DFT results

Experiment gives Bi2O3 (α, P21/c) a band gap of 2.84 eV (powder). HSE06, with r²SCAN's spin-orbit correction predicts that HP-Bi<sub>2</sub>O<sub>3</sub> (space group P31c, trigonal) has a calculated band-gap energy (E<sub>g</sub>) in the PV cell of 2.61 eV. As measured, ZnLaPO (P4/nmm) has a band gap of 1.5 eV (approximate). HSE06, with r²SCAN's spin-orbit correction predicts that ZnLaPO (space group P4/nmm, tetragonal) has a calculated band-gap energy (E<sub>g</sub>) in the PV cell of 1.45 eV. Experimentally, MgSiAs2 (I-42d) has an optical gap of 1.83 eV (at an unstated temperature). HSE06, with r²SCAN's spin-orbit correction predicts that chalcopyrite MgSiAs<sub>2</sub> (space group I-42d, tetragonal) has a calculated band-gap energy (E<sub>g</sub>) in the PV cell of 1.77 eV. When GaN (P63mc) is measured, the band gap is 3.5 eV (hexagonal, 0 K). HSE06, with r²SCAN's spin-orbit correction gives α-GaN a calculated band-gap energy (E<sub>g</sub>) in the PV cell of 3.20 eV. HSE06, with r²SCAN's spin-orbit correction gives Sb<sub>4</sub>SiSe<sub>8</sub> (space group F-43m, cubic) a calculated band-gap energy (E<sub>g</sub>) in the PV cell of 0.97 eV. Experimentally, PdP2 (C2/c) has a band gap of 0.65 eV. HSE06, with r²SCAN's spin-orbit correction predicts that PdP2 (space group C2/c) has a calculated band-gap energy (E<sub>g</sub>) in the PV cell of 1.00 eV. HSE06, with r²SCAN's spin-orbit correction gives Na2PtS2 (space group Cmc21) a calculated band-gap energy (E<sub>g</sub>) in the PV cell of 2.29 eV. HSE06, with r²SCAN's spin-orbit correction predicts that Sn<sub>9</sub>TiO<sub>20</sub> (space group C2/m, monoclinic) has a calculated band-gap energy (E<sub>g</sub>) in the PV cell of 3.28 eV.